{"formula": "Li2InGaSe4", "sg": "I-4", "case": "+2% uniaxial strain along [001]", "xc": "GGA-PBEsol", "atomic volume [Å³/atom]": 24.5}
{"formula": "Sr2Pb2Ge2Sb3As", "sg": "Cm", "xc": "GGA-PBEsol", "atomic volume [Å³/atom]": 29.4}
{"formula": "Ga1 Os1", "sg": "No. 221", "xc": "HSE06 hybrid DFT", "atomic volume [Å³/atom]": 13.7}
{"formula": "Hg1 Na2 S3 Si1 Te1", "sg": "No. 8", "xc": "r2SCAN+D3(BJ)-ATM", "atomic volume [Å³/atom]": 24.9}
{"formula": "C2 Mo2 Nb1", "sg": "No. 166", "xc": "PET-OMAD-S (machine-learned potential)", "atomic volume [Å³/atom]": 11.8}
{"formula": "tetragonal BaMoO4", "case": "under biaxial strain of -1.5% in the (001) plane", "lab value": "unstrained BaMoO4 (I41/a): volume 16.67 Å³/atom (298 K, diffraction)", "xc": "GGA-PBEsol", "atomic volume [Å³/atom]": 16.1}
{"formula": "Co1 Ru1 Sc1 Zr1", "sg": "No. 99", "case": "under biaxial strain of -2.4% in the (100) plane", "xc": "HSE06 hybrid DFT", "atomic volume [Å³/atom]": 15.6}
{"formula": "ordered MgS0.25Se0.75", "sg": "No. 221", "case": "uniaxial strain ∥ [110]: -0.8%", "xc": "GGA-PBEsol", "atomic volume [Å³/atom]": 19.4}
{"formula": "As1 In1 O4", "sg": "No. 63", "xc": "TM", "atomic volume [Å³/atom]": 12.9}
{"formula": "F6 Hf1 K1 Tl1", "sg": "No. 149", "xc": "DFT-LDA", "atomic volume [Å³/atom]": 17.9}
{"formula": "Hf1 Ru1 Zn1 Zr1", "sg": "No. 139", "xc": "optB88-vdW", "atomic volume [Å³/atom]": 17.7}
{"formula": "Ge1 Ti2", "sg": "No. 129", "xc": "HSE12s", "atomic volume [Å³/atom]": 16.1}
{"formula": "Ag2 Mg3 Rh1", "sg": "No. 123", "xc": "PET-OMAD-S (machine-learned potential)", "atomic volume [Å³/atom]": 16.6}
{"formula": "C1 Fe6 Ga2", "sg": "No. 123", "xc": "HSE12s", "remark": "doubtful", "atomic volume [Å³/atom]": 13.1}
{"formula": "Au4 Pd1 Sr1", "sg": "No. 187", "xc": "vdW-DF-cx", "atomic volume [Å³/atom]": 20.7}
{"formula": "Cd3 Mg1 S2 Te2", "sg": "No. 42", "xc": "r2SCAN meta-GGA", "atomic volume [Å³/atom]": 29.4}
{"formula": "Bi2 Ca1 Hf1 O6", "sg": "No. 146", "xc": "HSE06 hybrid DFT", "atomic volume [Å³/atom]": 15.3}
{"formula": "rock-salt BaO", "sg": "No. 225", "xc": "r2SCAN meta-GGA", "atomic volume [Å³/atom]": 21.3}
{"formula": "Al1 Ga1 N2 Sc6", "sg": "No. 225", "xc": "PET-OMat-S (machine-learned potential)", "atomic volume [Å³/atom]": 17.1}
{"formula": "ordered ZrIn0.5Al0.5", "sg": "No. 123", "xc": "PET-MAD-S 1.6 (machine-learned potential)", "atomic volume [Å³/atom]": 20.6}
{"formula": "Al2 As1 Ga2 P2 Sb1", "sg": "No. 25", "xc": "HISS", "atomic volume [Å³/atom]": 22.7}
{"formula": "ordered Mg0.5Zn0.5Se", "sg": "No. 115", "xc": "HSE06 hybrid DFT", "atomic volume [Å³/atom]": 24.7}
{"formula": "Hg1 In2 Se2 Te2", "sg": "No. 3", "xc": "optB88-vdW", "atomic volume [Å³/atom]": 33.8}
{"formula": "Ag1 Cu1 Se4 Si1 Zn1", "sg": "No. 82", "xc": "r2SCAN-L", "atomic volume [Å³/atom]": 22.9}
{"formula": "Ge1 S1 Sn1 Te1", "sg": "No. 160", "xc": "r2SCAN meta-GGA", "atomic volume [Å³/atom]": 26.9}
{"formula": "Re6AlGe", "sg": "Pm-3", "xc": "GGA-PBEsol", "atomic volume [Å³/atom]": 14.5}
{"formula": "Mo1 V1", "sg": "No. 129", "case": "4/4 superlattice", "xc": "HISS", "atomic volume [Å³/atom]": 14.1}
{"formula": "half-Heusler HfPtGe", "sg": "No. 216", "xc": "optB88-vdW", "atomic volume [Å³/atom]": 19.7}
{"formula": "Hf3TiRh2", "sg": "P4mm", "xc": "r2SCAN+SOC", "atomic volume [Å³/atom]": 17.7}
{"formula": "In6 N1 P5", "sg": "No. 156", "xc": "PET-MAD-S 1.6 (machine-learned potential)", "atomic volume [Å³/atom]": 23.9}
{"formula": "Be3 Cd1 Te4", "sg": "No. 215", "xc": "AM05", "atomic volume [Å³/atom]": 25.0}
{"formula": "Br6 Li2 Rb1 Sb1", "sg": "No. 148", "xc": "vdW-DF-cx", "atomic volume [Å³/atom]": 32.3}